Computed values

| formula | symmetry | system | method | computed band gap E$_{g}$ [eV] | lab value |
|---|---|---|---|---|---|
| hafnium disulfide (HfS$_{2}$) | P4$_{2}$/nmc | - | hybrid DFT (HSE06) | 1.48 | HfS2 (P-3m1): band gap = 2.02 eV (300 K, transmittance and thermoreflectance) |
| S$_{4}$Se$_{2}$Sn$_{2}$Ti | C2/m | in the ZrSn$_{2}$S$_{4}$Se$_{2}$ lattice | rev-vdW-DF2 | 0.00 | - |
| Cd$_{2}$F$_{7}$K$_{3}$ | I4/mmm | in the K$_{3}$Zn$_{2}$F$_{7}$ lattice | hybrid DFT (HSE06) | 5.27 | - |
| In$_{2}$O$_{6}$PbZr | R3 | in the Sc$_{2}$PbZrO$_{6}$ lattice | hybrid DFT (HSE06) | 3.82 | - |
| Cs$_{3}$H$_{3}$MoO$_{3}$ | R3 | - | HSEsol | 3.99 | - |
| InSSc$_{2}$ | P6$_{3}$/mmc | - | sX-LDA | 0.00 | - |
| MoN$_{2}$Ti | Pmm2 | - | hybrid DFT (HSE06) | 0.00 | - |
| C$_{2}$N$_{2}$Se$_{2}$Sn | P$\bar{1}$ | pressurized to 2 GPa | DSH | 3.22 | - |
| MgCoAl4O8 | F-43m | - | B1WC | 4.05 | - |
| C4H6N2Te2Ge | Pmmn | at 2 GPa | HSE06+D3(BJ) | 2.99 | - |
| gallium vanadate (GaVO$_{4}$) | Pnc2 | - | HSE12s | 3.64 | - |
| CoFe$_{4}$Ga$_{5}$ | P4/mmm | - | rSCAN | 0.00 | - |
| hexagonal Ge2Sb2Te5 | P-3m1 | - | LDA+SOC | 0.00 | optical gap = 0.5 eV (hexagonal) |
| As$_{2}$Fe$_{3}$O$_{8}$ | P$\bar{1}$ | +2% biaxial strain parallel to (001) | hybrid DFT (HSE06) | 2.30 | - |
| copper(I) phosphide (Cu$_{3}$P) | Pm$\bar{3}$m | - | DFT (PBEsol) | 0.39 | - |
| AgBiCsRb | P2$_{1}$/m | - | rSCAN | 1.06 | - |
| zirconium tungstate (ZrW$_{2}$O$_{8}$) | P$\bar{3}$m1 | - | r2SCAN0 | 6.10 | ZrW2O8 (P213): band gap = 4.0 eV |
| AsAuF$_{6}$ | Fm$\bar{3}$m | in the SbAuF$_{6}$ lattice | DFT (r2SCAN) | 1.21 | - |
| CaLaTe$_{4}$Y$_{2}$ | P2/m | +0.8% [001] uniaxial strain | DFT (PBEsol) | 0.00 | - |
| Al$_{2}$In$_{4}$Sr$_{3}$ | C2/m | - | hybrid DFT (HSE06) | 0.00 | - |
| Sn2Cd3SeTe4 | I4mm | - | r2SCAN-L | 0.00 | - |
| AuGeRh$_{2}$ | Fm$\bar{3}$m | - | DFT (PBEsol) | 0.00 | - |
| YReFe4 | F-43m | - | BEEF-vdW | 0.00 | - |
| Hf3Zr3N2 | R32 | - | LAK | 0.00 | - |
| full-Heusler Co$_{2}$GaMn | - | -0.8% [110] uniaxial strain | PBEsol+DMFT | 0.00 | unstrained Co2GaMn (Fm-3m): band gap = 0 eV (a metal, no gap) |
| CaNi$_{3}$Si$_{2}$ | P6/mmm | - | DFT (LDA) | 0.00 | - |
| CrMo$_{8}$ | I4/mmm | (001) biaxial strain, ε$_{∥}$ = +2%, ε$_{⊥}$ = 0 | DFT (PBEsol) | 0.00 | - |
| CuGaO$_{6}$Si$_{2}$ | R3 | pressurized to 20 GPa | GLLB-SC | 3.44 | - |
| D022 vanadium trialuminide | I4/mmm | - | SCAN | 0.00 | - |
| HfO$_{8}$Ta$_{3}$ | I$\bar{4}$2m | in the Ta$_{3}$TiO$_{8}$ lattice | hybrid DFT (HSE06) | 0.00 | - |
| Mg$_{2}$S$_{5}$Se$_{2}$Sn$_{5}$ | R3m | - | AM05 | 0.00 | - |
| SSb$_{3}$ScSe$_{4}$Te | Pm | pressurized to 3 GPa | HSE06+D3 | 0.46 | - |